{"compound": "monoclinic CdZn2Te3", "space_group": "#9", "system": "temperature: 300", "method": "HSE06", "c-axis lattice thermal conductivity at 300 K from the Boltzmann transport equation with HSE06 [W/(m K)]": 6.50}
{"compound": "triclinic BiInTa2O8", "space_group": "#2", "method": "r2SCAN", "average volume per atom [Å³ per atom]": 12.8}
{"compound": "half-Heusler TiPtGe", "space_group": "#216", "method": "HSEsol", "electronic dielectric constant": 15.65, "min. optical phonon freq. (Γ point) [cm⁻¹]": 210, "wavenumber of the highest vibrational mode at the Brillouin zone center with TO–LO splitting [cm⁻¹]": 289}
{"compound": "monoclinic Fe8In2Si", "space_group": "#12", "system": "(51-1) surface plane", "method": "r2SCAN", "E_surf [J/m²]": 1.65}
{"compound": "tetragonal Cu2BeGeSe4", "space_group": "#82", "system": "temperature: 300", "method": "r2SCAN", "c-axis phonon thermal conductivity κ_ph at T = 300 K (Boltzmann transport equation, r²SCAN meta-GGA) [W/(m K)]": 7.70}
{"compound": "tetragonal CsMg4Sb2P", "space_group": "#123", "system": "wavelength: 355, thickness: 2000, diameter: 80, bias: 5, gap: HSE06, bands: semilocal, electron mobility: 200", "method": "a photodiode's simulation (drift-diffusion from r²SCAN+rVV10 and HSE06, with an input set by hand)", "remark": "with an input set by hand", "photodiode 3 dB bandwidth [GHz]": 6.21, "quantum efficiency η at λ = 355 nm [%]": 100, "bandwidth × quantum efficiency [GHz]": 6.21, "photodiode saturation current density [A/cm²]": 440.1}
{"compound": "MgGa2O4", "space_group": "P4122", "system": "(110) surface", "method": "r2SCAN", "ionization potential [eV]": 6.61}
{"compound": "Hf6NiTe2", "space_group": "P-62m", "method": "the Boltzmann equation for a metal (on r²SCAN's electron-phonon coupling, with PBEsol's spin-orbit correction)", "r2SCAN electron mean free path at 300 K, including any spin-orbit correction [nm]": 5.3, "r2SCAN electron-phonon resistivity at 300 K, SOC-corrected where applicable [μΩ cm]": 42.87, "line resistivity at 8 nm linewidth and 300 K (square cross-section, r2SCAN with any spin-orbit coupling correction) [μΩ cm]": 18.3, "τ_Drude (300 K, r2SCAN, SOC-corrected where applicable) [fs]": 13.1, "resistivity anisotropy ρ_max/ρ_min": 23.08, "phonon-limited electrical resistivity at 300 K in the lowest-resistivity direction [μΩ cm]": 15.53}
{"compound": "trigonal Ca(OH)2", "space_group": "#164", "method": "optB86b-vdW", "ΔH_f [eV per atom]": -1.98, "experiment": "formation enthalpy = -235.5 kcal/mol, or -2.042 eV/atom (CdI2 type, 298 K)"}
{"compound": "PbSnO3", "space_group": "R-3", "method": "r²SCAN+rVV10", "κ_L along the highest-κ direction at 300 K (r2SCAN, BTE) [W/(m K)]": 11.88}
{"compound": "rhombohedral ZnScGaO4", "space_group": "#160", "method": "r2SCAN", "net magnetization [μ_B/atom]": 0.00}
{"compound": "MgSc2Se4 spinel", "method": "r2SCAN", "shear modulus μ [GPa]": 23, "Young's modulus (Y) [GPa]": 63}
{"compound": "Mn5Ga6", "space_group": "C2/m", "method": "r2SCAN", "ΔH_f [eV per atom]": -0.18}
{"compound": "monoclinic BaPd2S3", "space_group": "#11", "system": "(100) surface plane", "method": "r²SCAN+rVV10", "E_surf [J/m²]": 0.70}
{"compound": "triclinic BaCa3La2Sb2O12", "space_group": "#1", "method": "r²SCANh", "calculated band gap [eV]": 5.59}
{"compound": "monoclinic Cd2Sb2AsCl", "space_group": "#15", "system": "(201) surface plane", "method": "r²SCAN+rVV10", "E_surf [J/m²]": 0.52}
{"compound": "Fe10GaB3", "space_group": "Fm-3m", "method": "r2SCAN", "shear modulus μ [GPa]": 74, "Young's modulus (Y) [GPa]": 196}
{"compound": "triclinic CuIn3Se5", "space_group": "#1", "method": "r2SCAN", "net magnetization [μ_B/atom]": 0.00}
{"compound": "8H-ZnS", "system": "(11-22) surface plane", "method": "r2SCAN", "E_surf [J/m²]": 0.73}
{"compound": "tetragonal AcVO4", "space_group": "#141", "method": "Meep, on r²SCAN+rVV10 with the gap of HSE06", "wire-grid extinction ratio (ER) at λ = 193 nm [dB]": 20.7, "transmission of the wire grid at 193 nm [%]": 37}
{"compound": "orthorhombic Li2Sr2Zn", "space_group": "#71", "method": "r²SCAN+rVV10", "bulk modulus [GPa]": 17}
{"compound": "hexagonal Ti3RhC2", "space_group": "#194", "method": "isotropic Eliashberg theory in r²SCAN", "T_c from the isotropic Eliashberg equations using r2SCAN with any SOC correction applied [K]": 0.0}
{"compound": "MnZn8", "space_group": "I4/mmm", "system": "(100) surface", "method": "r2SCAN", "work function [eV]": 4.28}
{"compound": "chalcopyrite CuGaTe2", "method": "r²SCAN+rVV10", "average sound velocity v_m [km/s]": 2.40, "max. P-wave velocity V_P over all directions [km/s]": 4.26, "lowest elastic wave velocity along any direction [km/s]": 1.74, "Z_ac (polycrystalline) [MRayl]": 23.9, "Cahill minimum thermal conductivity κ_min at 300 K [W/(m K)]": 0.49, "experiment": "mean speed of sound = 2.312 km/s (Debye average of the speeds of sound)"}
{"compound": "CaCu2O2", "space_group": "P41212", "method": "r2SCAN", "ΔH_f [eV per atom]": -1.55}
{"compound": "orthorhombic ErFeIr", "space_group": "#74", "method": "Meep, on r²SCAN", "dense L/S contrast of the mask [%]": 94.9, "two-pitch best-focus delta of the mask [nm]": 8.2}
{"compound": "Sr2CaRh", "space_group": "Pnma", "system": "spin-orbit: if heavy", "method": "anisotropic Eliashberg theory in r²SCAN", "T_c (anisotropic Eliashberg, r2SCAN, any SOC correction included) [K]": 0.0}
{"compound": "tetragonal Na2CaP4O12", "space_group": "#125", "system": "(001) surface plane", "method": "r2SCAN", "remark": "may be polar", "E_surf [J/m²]": 2.42}
{"compound": "monoclinic Hg2Mn3O8", "space_group": "#12", "method": "r²SCAN+U", "ΔH_f [eV per atom]": -1.42}
{"compound": "tetragonal CaMg8Cu4", "space_group": "#139", "method": "r2SCAN", "ΔH_f [eV per atom]": -0.06}
{"compound": "Mg5ZnN4", "space_group": "Pmmn", "method": "HSE06", "calculated lowest direct bandgap [eV]": 2.15}
{"compound": "tetragonal Mg2HgZnS4", "space_group": "#121", "method": "HSE06", "calculated lowest direct bandgap [eV]": 2.80, "calculated E_gap with SO coupling [eV]": 2.78, "mass density [g cm⁻³]": 4.06, "decomposition energy ΔE_d (compound minus competing phases) [meV/atom]": 15}